* SnPtSe4 (P2/m), two-dimensional (2D) nanosheet, 1-layer: PBE+D3(BJ) nearest-neighbor distance averaged over all atoms 2.559 Å, thickness between the outermost atoms 3.040 Å, lattice constant a 3.770 Å, b 6.514 Å
* MoSSe (P-6m2), scandium replacing molybdenum (next to 6 S), substituted fraction x = 1/8: PBE0 (remark: doubtful) calculated widest DOS gap near the Fermi level E_F 0.559 eV, calculated electronic gap between occupied and empty levels 0.559 eV, total spin magnetic moment of the cell 1 Bohr magnetons [experiment: MoSSe (P3m1): optical gap = 1.68 eV (film, 1 layer, photoluminescence)]
* ordered Cs0.5Rb0.5Cl (P4/mmm), (1 1 0) surface, thickness t = 10.1 Å: PBE+D3(BJ) electron affinity (EA) 1.15 eV
* Janus PtSSe (P3m1): PBE+D3(BJ) DOS near E_F (about ±0.4 eV) 0.193 states/eV per atom
* TiGe2O6 (C2): LDA+U effective mass of electrons 0.90 m₀
* ordered Ge0.5Si0.5O2 (Pmn2_1), (1 0 0) surface, thickness t = 7.0 Å: HSE06@PBE electron affinity (EA) 5.50 eV
* rhombohedral LaAlO3 (R-3c): PBEsol reciprocal of the direction-averaged inverse hole effective mass 1.583 m₀
* ThCr2Si2-type BaRh2As2 (I4/mmm): PBEsol DOS near E_F (about ±0.4 eV) 0.625 states/eV per atom
* NbWO4 (Cmmm), (1 0 0) surface, thickness t = 7.0 Å: r2SCAN surface energy γ 1.52 J m⁻²
* GeC (P-6m2): rev-vdW-DF2 atomic volume 15.8 A^3/atom
* AuAg (P-6m2), (11-20) surface, thickness t = 7.2 Å: PBEsol nearest-neighbor distance averaged over all atoms 2.771 Å, film thickness (nucleus to nucleus) 5.633 Å, separation of the closest pair of atoms 2.739 Å
* ordered Mg0.25Zn0.75O (Amm2), iron replacing zinc (site 2 of 2), substituted fraction x = 1/12: PBE energy of substitution 1.24 eV